BaAg2SnS4 [I222] by PBEsol -> formation energy -0.79 eV per atom
lithium trihydrogen selenite [Pc] by HSE06 -> formation energy -1.05 eV per atom [expt.: formation enthalpy = -1371.7 kJ/mol (single crystal, 298.15 K, solution calorimetry)]
chromous orthosilicate [Fddd] by r2SCAN0 -> formation energy -2.59 eV per atom
MoOCl2 [C2/m] by PBE+D3 -> formation energy -1.39 eV per atom [expt.: formation enthalpy = -126 kcal/mol (298 K)]
hexagonal lanthanum tribromide [P63/m] by vdW-DF-cx -> formation energy -2.06 eV per atom [expt.: formation enthalpy = -907.3 kJ/mol, or -2.351 eV/atom (powder, 298.15 K, solution calorimetry in HCl)]
ZnCo2O4 [Fd-3m] by RPBE -> formation energy -1.04 eV per atom
Cr5Si3 [I4/mcm] by BEEF-vdW, with its ensemble's spread -> formation energy -0.28 eV per atom [expt.: formation enthalpy = -280 kJ/mol (298 K)]
orthorhombic disilver chromate by revTPSS -> formation energy -0.95 eV per atom [expt.: formation enthalpy = -731.5 kJ/mol (298 K, Barin's thermochemical tables)]
K3Ta2AsSe11 [Cc] by HSEsol -> formation energy -0.83 eV per atom
tetragonal sodium tetrahydridoborate [P42/nmc] by RPBE -> formation energy -0.29 eV per atom [expt.: NaBH4 (Fm-3m): formation enthalpy = -188.6 kJ/mol (298 K)]
osmium ditelluride [Pa-3] by HSE06+D3 -> formation energy -0.34 eV per atom
ferroelectric lithium metatantalate [R3c] by PBE -> formation energy -2.71 eV per atom [expt.: formation enthalpy = -1416 kJ/mol (rhombohedral, powder, 298 K, oxide melt solution calorimetry with thermochemical cycle)]
orthorhombic platinum monosilicide [Pnma] by r2SCAN, corrected for spin-orbit coupling -> formation energy -0.67 eV per atom [expt.: formation enthalpy = -120 kJ/mol (298.15 K)]
Cs3Bi2I6Cl3 [P-3m1] by r2SCAN+rVV10 -> formation energy -1.32 eV per atom
Nb5Ga3 [I4/mcm] by PET-MAD (a learned potential that was trained on r2SCAN), at its own relaxed structure and not DFT's -> formation energy -0.41 eV per atom [expt.: formation enthalpy = -212 kJ/mol (give or take 0.018, by direct synthesis calorimetry)]
orthorhombic stannous sulfide [Pnma] by HSE06, corrected for spin-orbit coupling -> formation energy -0.43 eV per atom [expt.: formation enthalpy = -100 kJ/mol (298 K)]
monazite-type strontium selenate by r2SCAN+D3 -> formation energy -1.90 eV per atom [expt.: formation enthalpy = -1142.6 kJ/mol (298 K)]
alpha-indium monochloride [P213] by r2SCANh -> formation energy -0.98 eV per atom [expt.: formation enthalpy = -186.2 kJ/mol (298.15 K)]
Hf2InC MAX phase [P63/mmc] by vdW-DF-cx -> formation energy -0.78 eV per atom
monoclinic Fe4Al13 by B3LYP -> formation energy -0.22 eV per atom
fluorite-type AuIn2 by HSE06, corrected for spin-orbit coupling -> formation energy -0.29 eV per atom [expt.: formation enthalpy = -18 kcal/mol (298.15 K)]
Cu2MnAl Heusler alloy [Fm-3m] by revPBE+D3 -> formation energy -0.10 eV per atom
Ag2GeS3 [Cmc21] by revPBE -> formation energy -0.20 eV per atom [expt.: formation enthalpy = -198 kJ/mol (298 K, EMF)]
ThRh3 [Pm-3m] by MS2 -> formation energy -0.69 eV per atom [expt.: formation enthalpy = -321.7 kJ/mol, or -0.8335 eV/atom (cubic, 298 K)]